sodium metabismuthate (NaBiO₃) (space group #161), relaxed from R3c / PBEsol / isotropic shear modulus μ (Hill approximation) 57.55 GPa / E_Hill 144.8 GPa / relative energy E_rel (reference: R3̄c structure) -7.22 meV atom⁻¹ / Poisson's ratio (Voigt–Reuss–Hill average) 0.258 / longitudinal wave speed cL in a polycrystal 5.023 km s⁻¹
Ge₃Si₃N₈ (space group #5) / PET-OMat-S (machine-learned potential) / mean atomic volume 11 Å³ per atom
dialuminum tritelluride (Al₂Te₃) (space group #146) / PBEsol / mean atomic volume 31 Å³ per atom
In₄GaAlN₆ (space group #8), ε = -3.6% along [100], all other strain components zero / GFN1-xTB (tight binding) / E(ε) − E(0) 8.538 meV atom⁻¹ / σ (uniaxial, tension positive) -4.995 GPa
aluminium nitride (AlN), uniaxial strain ε = -2.4% along [112̄0] / PBEsol / mean atomic volume 10 Å³ per atom; vs expt.: unstrained AlN (P63mc): volume 10.43 Å³/atom (diffraction)
NbSi₃C₂Ge₂ (space group #38) / PBEsol / mean atomic volume 16 Å³ per atom
HfZrSiGe (space group #6) / MACE-MPA-0 (machine-learned potential) / E_f -0.8 eV atom⁻¹
InGa₃AlN₅ (space group #44) / r2SCAN+D3(BJ) / theoretical bandgap 1.5 eV
Mg2Cd2Te3Se (space group C2), -1.5% biaxial strain in the (001) plane / PBEsol / length of lattice vector a 13.99 Å / lattice parameter b 6.250 Å / c 6.452 Å / density 4.830 g/cm³ / average nearest-neighbor distance ⟨dNN⟩ 2.666 Å / shortest Se nearest-neighbour distance 2.570 Å
MnNi₂Si (space group #123) / PBEsol / theoretical bandgap 0.0 eV
tungstic oxide (WO₃) (space group #113) / r2SCAN / lowest ω_opt(Γ) (< 0 if imaginary) -54.24 cm^-1
KCaBi (space group #129) / PBEsol / orientationally averaged effective hole mass (harmonic average) 2.018 m₀